| Crystal | Space group | System | Functional | Remark | Result | measured |
|---|---|---|---|---|---|---|
| C | R-3 | (10-11) facet, H-terminated 4.0 Å slab | r2SCAN+D3(BJ)-ATM | - | theoretical lowest direct bandgap 4.776 eV | bulk C (diamond, Fd-3m): smallest direct gap 7.4 eV (298 K) |
| HfO2 | Pca21 | - | HSE03 | - | theoretical VBM–CBM gap 5.62 eV | HfO2 (phase not stated): band gap 5.8 eV (approximate value) |
| wurtzite GaP | P63mc | (11-20) facet, 5.7 Å thick layer | PET-OMat-S+D3(BJ) (machine-learned potential) | - | surface formation energy 0.97 J/m2 | GaP (F-43m): surface energy 0.94 J/m² ((110) face, fracture energy, fracture experiments) |
| TiSiC2 | R3m | - | MS2 | doubtful: it includes the strain energy of another functional's geometry | enthalpy of formation -0.06 eV per atom | - |
| Sn2Ge2SeTe3 | Cm | (010) surface, 8.6 Å film | PBE | - | EA 3.99 eV | - |
| θ-Al2O3 | C2/m | (001) surface, 16.4 Å film | PBE+D3(BJ) | doubtful: it includes the strain energy of another functional's geometry | surface formation energy 1.93 J/m2 | Al2O3 (phase not stated): mean surface energy 0.905 J/m² (face) |
| orthorhombic GeS | - | nanosheet, thickness of 3 layers | PBE0@PBE | - | ionization potential 5.58 eV | GeS (orthorhombic (GeS-type, Pnma)): ionisation energy 5.7 eV (photoemission) |
| W3TaSi8 | Cmmm | (010) facet, 3.9 Å thick layer | LDA | - | workfunction 4.57 eV | - |
| WHfO4 | Cmmm | (010) facet, 10.4 Å thick layer | PBEsol | - | workfunction 3.41 eV | - |
| Mo2Te3S | Cm | - | HSE06@PBE | - | theoretical VBM–CBM gap 1.02 eV | - |
| Ti2LaKO6 | I-42m | (100) facet, 10.9 Å thick layer | r2SCAN | - | ionization potential 6.41 eV | - |
| Li9P2N | R-3m | - | optB88-vdW | - | hole conductivity effective mass (directional harmonic mean) 0.946 mₑ | - |
| tausonite (TiSrO3) | - | vanadium replacing Ti, doped with 25% vanadium | PBEsol | - | a 3.874 Å; mean dopant–neighbour distance over the 6 closest atoms 1.905 Å; atomic volume change ΔΩ/Ω0 -1.464 % | - |
| PdP2 | C2/c | Si substituting for P, 12.5% Si | PBE | - | theoretical E_LUMO − E_HOMO 0.000 eV | - |
| rock-salt LaP | Fm-3m | - | AM05 | - | near-Fermi-level density of states (DOS, window half-width ≈ 0.4 eV) 0.162 states/eV per atom | - |
| ZnMgSe2 | P63mc | (10-10) facet, 7.1 Å thick layer | vdW-DF-cx | - | ionization potential 5.99 eV | - |
| Al4ZnMgO8 | F-43m | - | PBE | - | mixing energy relative to MgAl2O4 and ZnAl2O4 in the Fd-3m structure -1.649 meV per atom | - |
| Cd3F2Br4 | I4/mmm | (100) facet, 7.9 Å thick layer | LDA | - | ionization potential 7.10 eV | - |
| ZnHgCdTe3 | Imm2 | - | SevenNet-l3i5 (machine-learned potential) | - | lowest optical phonon frequency at Γ (imaginary shown as negative) 27.16 cm^-1 | - |
| TaVC2 | P4/mmm | - | PBEsol | - | a 3.051 Å; unit-cell parameter c 4.297 Å | - |
| stishovite (SiO2) | P42/mnm | (001) surface, 8.1 Å film | PBE | - | EA 4.41 eV | SiO2 (phase not stated): electron affinity 0.9 eV |
| Nb3TaSe8 | P2/m | - | r2SCAN+D3(BJ) | - | near-Fermi-level density of states (DOS, window half-width ≈ 0.4 eV) 0.609 states/eV per atom | - |
| β-Ge3N4 | P63/m | (0001) surface, 4.6 Å film | PBEsol | - | EA 5.67 eV | - |
| Zn2MgO3 | P21 | neutral Va_Mg center, cell size N_atoms = 24 | PBEsol | - | total magnetization of the cell 2 μB; largest on-site spin moment 0.407 μB | - |
| YKSO | P2/m | - | MACE-MPA-0 (machine-learned potential) | - | bulk modulus B 51 GPa | - |
| SiC | C2/m | - | PBEsol | - | enthalpy of formation 0.21 eV per atom | SiC (phase not stated): formation enthalpy -15 kcal/mol (298 K) |
| TiSiN2O | Cc | (010) facet, 11.6 Å thick layer | LDA | - | theoretical VBM–CBM gap 1.82 eV | - |
| Ge2Sc2Te5 | P-3m1 | - | HSE06 | - | theoretical VBM–CBM gap 1.10 eV | - |
| CoTiSi | Pnma | (010) facet, 7.3 Å thick layer | LDA | - | workfunction 4.66 eV | - |
| Sn2Si3CGe4 | Imm2 | (010) surface, 7.9 Å film | PBEsol | doubtful: it includes the strain energy of another functional's geometry | surface formation energy 0.89 J/m2 | - |
| PbSiGe2 | P3m1 | (11-20) facet, 10.6 Å thick layer | LDA | doubtful: it includes the strain energy of another functional's geometry | surface formation energy 0.73 J/m2 | - |
| MnP-type PdSi | Pnma | (001) facet, 15.4 Å thick layer | PBE | - | surface formation energy 1.51 J/m2 | - |